Calculated properties

cobalt trifluoride (#15) was studied in PBE+U, where its volume equals 13.3 Å³ per atom. Experimentally, CoF3 (R-3c) has a volume of 12.09 Å³/atom (diffraction).
MnRb2Te2 (#72) was studied in r2SCAN+rVV10, where its volume equals 38.7 Å³ per atom. When it is measured, the volume is 39.08 Å³/atom (diffraction).
Within r2SCAN+rVV10, vanadium(III) bromide (#193) is found to have a volume of 27.9 Å³ per atom.
Within DFT-r2SCAN, Ru3V4Ge (#229) (spin-unpolarized) is found to have a volume of 13.4 Å³ per atom.
Within DFT-r2SCAN, CePd6Sb (P63/mmc) is found to have a volume of 17.0 Å³ per atom.
Within r2SCAN+rVV10, zirconium nitride iodide (#129) is found to have a volume of 22.0 Å³ per atom.
Within DFT-PBE, SnPtS (#31) is found to have a volume of 20.6 Å³ per atom.
Ni2AlO5B (#55) was studied in r2SCAN+U, where its volume equals 8.9 Å³ per atom.
MnCuKSe2 (#66) was studied in DFT-PBE, where its volume equals 23.0 Å³ per atom.
Within DFT-r2SCAN, beta-molybdenum diboride is found to have a volume of 9.1 Å³ per atom. In the lab, MoB2 (P6/mmm) shows a volume of 8.14 Å³/atom (diffraction).
Within DFT-PBE, rock-salt strontium selenide (#225) is found to have a volume of 31.2 Å³ per atom. Experimentally, it has a volume of 30.23 Å³/atom (diffraction).
Within DFT-r2SCAN, Mg2Y2N3Cl (#166) is found to have a volume of 14.5 Å³ per atom.
Fe2Cs7F11 (#65) was studied in r2SCAN+U, where its volume equals 22.0 Å³ per atom.
Within r2SCAN+rVV10, CsMn3FeAs3 (Pmm2) is found to have a volume of 22.3 Å³ per atom.
Within r2SCAN+rVV10, V3BaS6Cl2 (#150) is found to have a volume of 20.9 Å³ per atom.
Within DFT-r2SCAN, PtRhNiGe (#69) is found to have a volume of 13.4 Å³ per atom.
Within DFT-r2SCAN, NiCoLiSi (#216) is found to have a volume of 10.2 Å³ per atom.
NbFeMnO6 (#146) was studied in r2SCAN+U, where its volume equals 11.4 Å³ per atom.
Within r2SCANh, TlAcSe2 (R-3m) is found to have a volume of 34.6 Å³ per atom.
NaSb (#14) was studied in r2SCAN+rVV10, where its volume equals 29.2 Å³ per atom. Experimentally, it has a volume of 29.80 Å³/atom (diffraction).
Within r2SCAN+U, MnRaO2 (#14) is found to have a volume of 17.7 Å³ per atom.
grattarolaite (Fe3O7P) (#160) was studied in DFT-PBE, where its volume equals 11.8 Å³ per atom. Measurements on Fe3O7P (R3m) find a volume of 11.54 Å³/atom (diffraction).
Within DFT-r2SCAN, Cu2MnSn (Fm-3m) is found to have a volume of 14.9 Å³ per atom. As measured, Cu2MnSn (Fm-3m) has a volume of 14.72 Å³/atom (diffraction).
Within DFT-r2SCAN, Co4V4Ge5 (#215) is found to have a volume of 13.8 Å³ per atom.
RhCo4H (#87) was studied in DFT-r2SCAN, where its volume equals 10.1 Å³ per atom.
copper metaphosphate (#15) was studied in DFT-r2SCAN, where its volume equals 11.3 Å³ per atom.
Within DFT-HSE06, manganese(II) oxide (#119) is found to have a volume of 13.1 Å³ per atom. Measurements on MnO (Fm-3m) find a volume of 10.96 Å³/atom (diffraction).
Within DFT-r2SCAN, TlSbS2 (P-1) is found to have a volume of 27.2 Å³ per atom.
Within r2SCAN+U+rVV10, K2Fe3F8 (R-3) is found to have a volume of 15.8 Å³ per atom.
Within r2SCAN+D4, TiGeTeSe2 (Pnma) is found to have a volume of 25.7 Å³ per atom.
Within DFT-r2SCAN, FeMn4Sb5 (#15) is found to have a volume of 21.0 Å³ per atom.
Within r2SCAN+rVV10, Cs3OI (Pm-3m) is found to have a volume of 39.0 Å³ per atom.